Calculated properties

According to vdW-DF2, PtNi3 (R-3m) (+4.5% shear strain between [1-100] and [0001]) has a magnetic moment of 0.6 μ_B/atom. Experimentally, unstrained Ni0.75Pt0.25 (alloy) has a saturation moment per atom of 0.44 μB.

At the HISS level, orthorhombic FePd₄Au (Pmmm, #47) shows an average DOS within approximately ±0.4 eV of the Fermi level of 0.345 states/eV per atom, a spin polarization near the Fermi level of -29.65 % and a highest spin magnetic moment among all atomic sites of 3.661 μ_B.

At the HSEsol level, tetragonal Ti₂CuPd₅ (I4/mmm, #139) (-3.6% equibiaxial strain in (001), other strain components zero) shows a magnetic moment of 0.2 μ_B/atom.

At the r2SCAN+SOC level, hexagonal Zn₃Si (P6₃/mmc, #194) (same cell size and shape as Cu₃Si) shows an average DOS within approximately ±0.2 eV of the Fermi level of 0.303 states/eV per atom.

At the r²SCAN level, cubic CdSiF₆ (Fm3̄m, #225) (P = 16 GPa) (remark: doubtful: two programs disagree under PBEsol; without LO-TO splitting) shows an ω_max(Γ) of 852 cm^-1.

At the rVV10 level, rhombohedral selenium (R3̄, #148) shows a volume of 28 Å³ per atom. When Se (R-3) is measured, the volume is 27.51 Å³/atom (diffraction).

At the rVV10 level, trigonal VWS₂Te₂ (P3m1, #156) shows a ΔEf of -0.5 eV per atom.

According to MEAM (force field), orthorhombic MnFe₂ (Cmcm, #63) (biaxial ε∥ = +1.2%, (100) plane) has a volume of 12 Å³ per atom.

At the SCAN level, orthorhombic PbHg₂ZnTeS₃ (Pmm2, #25) shows a calculated electronic band gap of 1.2 eV.

According to SCAN0, Sr2AuAs (R3m) has a calculated electronic band gap of 1.4 eV.

At the GGA-PBEsol level, rhombohedral B₄PAsSb₂ (R3m, #160) (-1% [112̄0] uniaxial strain) shows a min. optical phonon freq. at Γ (imag. as negative) of 78.50 cm^-1.

According to r²SCAN, tetragonal LiCu₂SbS₄ (I4̄2m, #121) (same cell size and shape as LiCu₂BiS₄) has a calculated electronic band gap of 0.3 eV.

At the HSE level, cubic PdCuZn₂ (Fm3̄m, #225) (remark: doubtful: it includes the strain energy of another functional's geometry) shows a ΔEf of -0.4 eV per atom.

At the r2SCAN+SOC level, tetragonal HfCuSi₂ (P4/nmm, #129) (biaxial ε∥ = -1.2%, (001) plane) shows a volume of 15 Å³ per atom.

At the GGA-PBEsol level, CoPt3 (C2/m) (+3.6% biaxial strain in the (001) plane) shows an average DOS within approximately ±0.2 eV of the Fermi level of 1.239 states/eV per atom, an average electron speed at the Fermi level of 3.152 10⁵ m/s, a spin polarization near the Fermi level of -35.00 %, a highest spin magnetic moment among all atomic sites of 2.071 μ_B, an energy relative to the unstrained structure of 39.69 meV atom⁻¹ and an average in-plane normal stress (+ tensile, − compressive) of 11.53 GPa. As measured, unstrained CoPt3 (Pm-3m) has an ordered moment of 1.64 μB (for Co, polarized neutron diffraction).

At the rSCAN level, monoclinic PbZn₃TeSe₃ (Pm, #6) (remark: doubtful: it includes the strain energy of another functional's geometry) shows a ΔEf of -0.6 eV per atom.

According to r²SCAN, tetragonal SrZn₂Al₂ (I4/mmm, #139) has a ρλ along the c-axis of 14.85 10⁻¹⁶ Ω m².

According to r²SCAN, monoclinic lutetium titanate (C2/m, #12) (+3% strain along the [001] axis, no transverse cell relaxation) has an energy relative to the unstrained structure of 7.789 meV atom⁻¹ and an applied uniaxial stress (σ > 0 for tension) of 5.819 GPa.

At the optPBE-vdW level, SiO2 (P21/c) shows a calculated electronic band gap of 5.6 eV. As measured, SiO2 (amorphous, fused silica) has a band gap of 9.0 eV (298 K).

At the MACE-MPA-0 (machine-learned potential) level, orthorhombic ScAuOSe (Cmme, #67) shows a min. optical phonon freq. at Γ (imag. as negative) of 22.24 cm^-1.

According to r²SCAN, CsMgTlF4 (I4mm) (remark: without LO-TO splitting) has an ω_max(Γ) of 480 cm^-1.

At the r2SCAN+rVV10 level, Ga2Al2BAs5 (R3m) shows a ΔEf of -0.3 eV per atom.

According to GGA-PBEsol, orthorhombic CsBeBr₃ (Cmc2₁, #36) has an average ε∞ of 3.016 and a directionally averaged long-wavelength refractive index of 1.737.

According to MACE-MPA-0 (machine-learned potential), Zr2Cu2GaAl (P-6m2) (remark: without LO-TO splitting) has an ω_max(Γ) of 320 cm^-1.